DFT results

BaO₃Ti (space group C222₁), under uniaxial strain of +0.5% in the [001] direction / GGA-PBE / unit-cell parameter a 5.849 angstrom / lattice parameter b 9.998 angstrom / cell length c 14.21 angstrom / ρ 5.591 g cm⁻³ / ⟨d_NN⟩ 2.085 angstrom / distance from oxygen to the closest atom in its first coordination shell 1.856 angstrom [experiment: unstrained BaO3Ti (tetragonal, P4mm): density = 6.02 g/cm³ (calculated from crystal structure)]
rutile IrO₂, uniaxial ε_[001] = +2%, ε_⊥ = 0 / r²SCAN (remark: without LO-TO splitting) / highest optical phonon frequency at Γ 734 cm^-1 [experiment: unstrained IrO2 (rutile, P42/mnm): highest zone-centre phonon = 752 cm⁻¹ (Raman scattering)]
CdO₆Sn₂Zn (space group Cm), under uniaxial strain of -2.25% in the [001] direction / revPBE / theoretical E_g^dir 1.113 eV
Ir₈Nb₃Ti (space group P4̄m2) / LAK / electronic density of states near the Fermi level (within about 0.4 eV) 1.159 states/eV per atom
O₅TiW (space group Amm2), (010)-plane biaxial strain: +3%, cell clamped out of plane / MACE-MPA-0 (machine-learned potential) / energy difference ΔE with respect to the unstrained lattice 32.23 meV/atom / mean in-plane stress (negative in compression) 11.88 GPa
BiO₆Sr₂Ta (space group I4/m) / PW91 (remark: doubtful: it includes the strain energy of another functional's geometry) / heat of formation -2.55 eV atom⁻¹
VBrCl (space group Cm), +0.5% uniaxial strain along [100] / PBE+D3(BJ) / maximum local spin moment 2.330 μB / energy difference ΔE with respect to the unstrained lattice 0.090 meV/atom / longitudinal stress in uniaxial tension (+) or compression (−) 0.258 GPa
AsNb₂O₈Sb (space group P1) / DFT-LDA / volume 12.4 Å^3/atom
ScCr5Sn2C2 (space group I4/mmm) / GGA-PBE / magnetic moment 0.91 μB per atom
CGe₃Si₂ (space group P3m1), (112̄0)-plane biaxial strain: +2%, cell clamped out of plane / GGA-PBEsol / electronic density of states near the Fermi level (within about 0.2 eV) 0.089 states/eV per atom / energy difference ΔE with respect to the unstrained lattice 9.807 meV/atom / mean in-plane stress (negative in compression) 4.291 GPa
Co₃IrSi₄ (space group R3) / revPBE / heat of formation -0.55 eV atom⁻¹
KYF4 (space group R-3m), -3.6% uniaxial strain along [11-20] / GGA-PBE / theoretical E_g^dir 7.480 eV
RhY₂Zn (space group P4/mmm), (001) plane strained biaxially by -1.5% / MACE-MPA-0 (machine-learned potential) / volume 21.3 Å^3/atom
Cl₂K₅N (space group P4/mmm) / GGA-PBE (remark: doubtful) / electronic density of states near the Fermi level (within about 0.2 eV) 0.223 states/eV per atom
Ti2HfO5 (space group Cm), +2.4% biaxial strain in the (001) plane / MACE-MPA-0 (machine-learned potential) / energy difference ΔE with respect to the unstrained lattice 6.305 meV/atom / mean in-plane stress (negative in compression) 3.022 GPa
CaH₂O₂, sheet / PBEsol+D3(BJ) / harmonic mean of the directional hole effective masses 1.206 m₀
Al₂InN₄Y (space group Pmm2) / PBE0 / theoretical band gap 2.22 eV
Rh6GeSi (space group P4/mmm) / RPBE (remark: doubtful: it includes the strain energy of another functional's geometry) / heat of formation -0.26 eV atom⁻¹
Nb₂SSe₇W₂ (space group P3m1) / DFT-LDA / volume 19.9 Å^3/atom
BiCr₂ (space group I4/mmm) / GGA-PBEsol (remark: doubtful; without LO-TO splitting) / highest optical phonon frequency at Γ 300 cm^-1
low cristobalite (O₂Si) / HSE06+D4 / theoretical band gap 7.37 eV [experiment: O2Si (amorphous, fused silica): band gap = 9.0 eV (298 K)]
N₂O₂Sc₂Ti (space group P6̄m2) / HSE / theoretical E_g^dir 2.444 eV
MoTe2, sheet, +1.2% biaxial strain in its plane / HSE / valence band maximum below the vacuum level 5.25 eV
Al₃O₈ScZn₂ (space group R3̄m) / WC / heat of formation -2.90 eV atom⁻¹
B₂TaW (space group R3̄m), lattice parameters set to TaWC₂ values / GGA-PBE / electronic density of states near the Fermi level (within about 0.2 eV) 0.317 states/eV per atom / mean carrier speed at the Fermi energy 5.491 10⁵ m/s
C₄Fe₃Ru (space group R3), (112̄0) plane strained biaxially by -0.75% / AM05 (remark: doubtful: it includes the strain energy of another functional's geometry) / energy difference ΔE with respect to the unstrained lattice 1.685 meV/atom
Br₂MoP₂W (space group P6̄m2) / SevenNet-l3i5 (machine-learned potential) (remark: doubtful: it includes the strain energy of another functional's geometry) / heat of formation 0.03 eV atom⁻¹
matlockite-type BrFSr (space group P4/nmm), shear strain of +5.4% between the [001] and [110] directions / GGA-PBEsol / static relative permittivity 9.1
Co₄Fe₂InSb (space group R3̄m), shear strain of +2.25% between the [112̄0] and [11̄00] directions / GGA-PBE / magnetic moment 1.42 μB per atom
TiWNi2 (space group P4/mmm) / PET-OMat-S (machine-learned potential) / lowest ω_opt(Γ) (< 0 if imaginary) 130.5 cm^-1
CdMgO₃Zn (space group P3m1), (112̄0) plane strained biaxially by +2% / GGA-PBEsol (remark: without LO-TO splitting) / highest optical phonon frequency at Γ 512 cm^-1
Fe₃Pt₂Re₃ (space group Amm2) / GGA-PBEsol / volume 13.2 Å^3/atom